Computed values

* SbN2S2 [C2/m]: DFT (LDA) DOS within ~0.4 eV of EF 0.337 states/eV per atom, largest normal-mode wavenumber at the simulation cell's Brillouin-zone center 2361 1/cm
* Sn2GeSi9 [P3m1], +1.2% [0001] uniaxial strain: DFT-PBEsol DOS within ~0.4 eV of EF 0.144 states/eV per atom, E_strained − E_unstrained 1.534 meV per atom, uniaxial normal stress (compression negative) 1.811 GPa
* zinc-blende cadmium(II) sulfide [F-43m], +1% (110) biaxial strain: PET-OMat-S (machine-learned potential) average volume per atom 26.4 Å^3/atom; vs expt.: unstrained CdS (F-43m): volume = 24.81 Å³/atom (diffraction)
* AlCu [P6/mmm], -2.4% uniaxial strain along [1-100]: hybrid DFT (HSE06) calculated band gap 0.00 eV; vs expt.: unstrained AlCu (body-centered orthorhombic): band gap = 0 eV (metallic, no gap)
* Zn3MgS2Se2 [Fmm2]: hybrid DFT (HSE06) calculated Eg^dir 2.990 eV
* LiRbSe [P4/nmm], in the KLiSe lattice: LDA (VWN) calculated Eg^dir 2.630 eV
* InNb4C2Te [P-6m2]: DFT-PBEsol formation energy per atom -0.48 eV per atom
* InNb5 [P4/mmm]: DFT-PBEsol ρλ perpendicular to the c-axis 9.296 10⁻¹⁶ Ω m², c-axis resistivity–mean free path product 15.95 10⁻¹⁶ Ω m², Poisson's ratio (Voigt–Reuss–Hill average) 0.359, polycrystalline longitudinal elastic wave velocity vl 5.145 km s⁻¹, vt (polycrystal) 2.410 km s⁻¹, Debye temperature derived from elastic moduli 307.7 K
* HgZnTe2 [Cm]: hybrid DFT (HSE06) lattice parameter along the a axis 14.88 Å, cell parameter along the b axis 4.484 Å, length of lattice vector c 7.789 Å, calculated density 6.761 g/cm^3, average distance from each atom to its closest neighbor 2.707 Å, conventional unit cell angle β 99.79 °
* AlNiCu2 [Pmm2]: PET-OMat-S (machine-learned potential) arithmetic mean of the Voigt and Reuss shear moduli 55.43 GPa, Young's modulus (Voigt–Reuss–Hill average) 147.9 GPa, Poisson's ratio (Voigt–Reuss–Hill average) 0.334, polycrystalline longitudinal elastic wave velocity vl 5.497 km s⁻¹, vt (polycrystal) 2.746 km s⁻¹, Debye temperature derived from elastic moduli 400.4 K
* Ca3MoO6 [C2/m]: hybrid DFT (HSE06) mean radius of the first coordination shell around the calcium site 2.351 Å
* GeBiTe2Se [C2]: HSE06+D3(BJ) calculated Eg^dir 0.466 eV